DFT results

According to HSE06@PBE, a (100)-oriented slab of yttrium(III) oxide (Y₂O₃) (around 11 Å in thickness) has a calculated lowest direct band-gap energy E_dir of 5.036 eV.
At the r2SCAN+D3(BJ) level, a sheet of WMoSSe3 (Pmn21) (3 layers) shows a calculated lowest direct band-gap energy E_dir of 1.037 eV.
According to HSE06@PBE, the (100) facet of orthorhombic GeO₄Si (Pmn2₁) (slab thickness = 8.4 Å) has a calculated lowest direct band-gap energy E_dir of 2.992 eV.
At the HSE06@PBE level, the (110) facet of stishovite (silicon dioxide) (P4₂/mnm) (slab thickness = 9.0 Å) shows a calculated lowest direct band-gap energy E_dir of 5.514 eV. In experiments on bulk SiO2 (P42/mnm), the optical gap is 8.75 eV (single crystal, 290 K, optical absorption threshold).
According to r2SCAN, the (112̄0) facet of rhombohedral Ge₄SSnTe₄ (R3m) (slab thickness = 6.3 Å) has a calculated lowest direct band-gap energy E_dir of 0.677 eV.
At the PBEsol level, a 2D form of rhombohedral MoS₈W₃ (R3m) (layer count 2) shows a calculated lowest direct band-gap energy E_dir of 1.740 eV. Experiment gives Mo0.25W0.75S2 (alloy, P63/mmc) a band gap of 2.27 eV (1 layer, 300 K, scanning tunnelling spectroscopy).
According to revPBE+D3(BJ), a sheet of In2SeS (P-3m1) (2 layers) has a calculated lowest direct band-gap energy E_dir of 1.360 eV.
According to HSE06, In2Al2N3P (Cm) has a calculated lowest direct band-gap energy E_dir of 0.596 eV.